[r2SCAN meta-GGA] tetragonal VCr3Ni3 intermetallic in I4mm, no. 107: net spin moment = 0.06 μB per atom
[PBEsol+DMFT at 600 K] orthorhombic MnAlB3O7 in Cmme, no. 67, double counting: following, bands: pbesol, kelvin: 600: magnetic-ion share of the DMFT DOS at the gap edge where that share is smaller (0 if gapless or if a wide band sets the gap) = 27 %
[r2SCAN meta-GGA] orthorhombic copper gold oxide (CuAu2O4) in Cmmm, no. 65: net spin moment = 0.00 μB per atom
[r2SCAN+rVV10] triclinic BiNbSbSe6 in P1, no. 1: cell volume per atom = 25.9 A^3/atom
[r2SCAN meta-GGA] rhombohedral sodium scandium telluride (NaScTe2) in R-3m, no. 166: cell volume per atom = 29.0 A^3/atom
[r2SCAN meta-GGA] tetragonal Nb4V12BeSiB8(102) surface in P4/mcc, no. 124: electron work function = 4.12 eV
[r2SCAN meta-GGA] V2GaC in P63/mmc, (10-10) surface: electron work function = 4.31 eV
[r2SCAN+U] monoclinic NiSi2O5 in C2/c, no. 15: cell volume per atom = 12.1 A^3/atom
[r2SCAN meta-GGA] HfFe2Co2Al8 in C2/m: bulk modulus B_0 = 140 GPa
[r2SCAN+rVV10] tetragonal BaMn4As2Te2 in I4/mmm, no. 139: max. atomic moment = 3.98 Bohr magnetons, saturation magnetization = 0.00 T, energy of the lowest non-ferromagnetic order relative to the ferromagnetic state = -428.5 meV per magnetic atom
[a learned potential, on a structure that the potential relaxed and DFT didn't] orthorhombic lithium cobalt carbide (Li19Co12C2) in Cmmm, no. 65: V_MLIP (MLIP-relaxed geometry, not DFT-relaxed) = 15.73 A^3/atom, MLIP formation energy (MLIP-relaxed structure, no DFT relaxation) = 0.035 eV/atom, MLP-predicted formation energy with respect to competing phases for a structure relaxed by the MLP only, without DFT = 51 meV atom⁻¹
[r2SCAN meta-GGA] orthorhombic barium copper gallium phosphide (BaCuGaP2) in Pnma, no. 62: ΔE_f = -0.74 eV/atom
[r2SCAN meta-GGA] Ca3LaMnBi5 in Pmm2: ΔE_f = -0.78 eV/atom
[r2SCAN+U] orthorhombic copper iron scandium oxide (CuFeSc2O6) in Pmmn, no. 59: density = 4.60 g/cm³
[r2SCAN meta-GGA] monoclinic Ta3V intermetallic in Pm, no. 6: net spin moment = 0.00 μB per atom
[r2SCAN+rVV10] monoclinic chromium niobium ruthenium selenide (CrNbRuSe6) in Cm, no. 8: density = 6.57 g/cm³, formation energy with respect to competing phases = 173 meV atom⁻¹, cohesion energy = 4.30 eV/atom, Fermi-level density of states = 0.47 per eV per atom
[r2SCAN meta-GGA] Nb4Cr2FeBe6 in R-3m: ΔE_f = -0.05 eV/atom
[r2SCAN+rVV10] orthorhombic zirconium ruthenium phosphide (ZrRuP2) in Immm, no. 71: density = 6.77 g/cm³, formation energy with respect to competing phases = 184 meV atom⁻¹, cohesion energy = 5.88 eV/atom, Fermi-level density of states = 0.28 per eV per atom
[r2SCAN+U+rVV10] VMoF8 in Amm2: max. atomic moment = 1.00 Bohr magnetons, saturation magnetization = 0.00 T, energy of the lowest non-ferromagnetic order relative to the ferromagnetic state = -27 meV per magnetic atom
[r2SCAN meta-GGA] monoclinic CaCoCrVSe6 in Cm, no. 8: cell volume per atom = 22.8 A^3/atom
[r2SCAN+rVV10] monoclinic Zn4PF5 in P2, no. 3: ΔE_f = -2.00 eV/atom
[HSE06 hybrid DFT] T′-phase neodymium cuprate (remark: 4f levels left out): theoretical band gap = 2.34 eV
[r2SCAN meta-GGA] tetragonal CrFeNi2 intermetallic in P4/mmm, no. 123: cell volume per atom = 11.4 A^3/atom
[r2SCAN+U] tetragonal strontium cobalt tantalum oxide (Sr3CoTaO7) in I4mm, no. 107: density = 6.27 g/cm³, formation energy with respect to competing phases = 40 meV atom⁻¹
[r2SCAN+rVV10] trigonal titanium diselenide in P-31m, no. 162: density = 5.27 g/cm³, formation energy with respect to competing phases = 142 meV atom⁻¹, cohesion energy = 4.60 eV/atom, Fermi-level density of states = 0.07 per eV per atom [expt.: TiSe2 (P-3m1): cohesive energy = 4.49 eV per atom (heats of formation); TiSe2 (hexagonal, P-3m1): density = 5.26 g/cm³]
[r2SCAN meta-GGA] rhombohedral chromium tantalum nitride (CrTaN2) in R-3m, no. 166: max. atomic moment = 2.29 Bohr magnetons, saturation magnetization = 0.00 T, abs(P(E_F)) = 0.00 %, energy of the lowest non-ferromagnetic order relative to the ferromagnetic state = -32 meV per magnetic atom
[r2SCAN+U] orthorhombic cesium iron molybdenum oxide (CsFeMoO5) in Pnma, no. 62: ΔE_f = -1.95 eV/atom
[r2SCAN+rVV10] tetragonal CsAsTe(121) surface in I-4, no. 82 (remark: perhaps lowered by a distortion): surface energy γ = 0.20 J/m²
[r2SCAN meta-GGA] monoclinic Na2CoSn5 intermetallic in C2, no. 5: formation energy with respect to competing phases = 146 meV atom⁻¹, Fermi-level density of states = 0.22 per eV per atom
[HSE06 hybrid DFT] orthorhombic cuprous ferrite in Pnma, no. 62: net spin moment = 0.00 μB per atom [expt.: CuFeO2 (delafossite, rhombohedral, R-3m): saturation moment per atom = 1.25 μB (powder, in a saturating field, 8 K, pulsed-field magnetization)]
[r2SCAN+DMFT at 600 K] rhombohedral silver nickel oxide (AgNiO3) in R-3, no. 148, double counting: following, bands: r2scan, kelvin: 600: magnetic-ion share of the DMFT DOS at the gap edge where that share is smaller (0 if gapless or if a wide band sets the gap) = 0.00 %
[the RPA on the volume (on r2SCAN's orbitals)] rhombohedral ordered Ta0.6Nb0.4Ir3 in R-3m, no. 166: equilibrium volume V_0 within the random phase approximation (RPA) = 14.80 A^3/atom